First-principles data

GGA-PBE run on Bi₂PbPt₄Sb (space group Pmm2), +3% biaxial strain parallel to (001) finished: cell volume per atom = 24 Å3/atom
GGA-PBE run on monoclinic hafnium oxide (space group P2₁/c), at 7.5 GPa finished: cell volume per atom = 11 Å3/atom [experiment: HfO2 (P21/c) at ambient pressure: volume = 11.53 Å³/atom (diffraction)]
GGA-PBEsol run on wurtzite cadmium telluride (space group P6₃mc), at 1.5 GPa finished: cell volume per atom = 33 Å3/atom [experiment: CdTe (F-43m) at ambient pressure: volume = 34.01 Å³/atom (diffraction)]
EAM (force field) run on body-centered cubic gold finished: cell volume per atom = 17 Å3/atom [experiment: Au (Fm-3m): volume = 16.88 Å³/atom (293 K, diffraction)]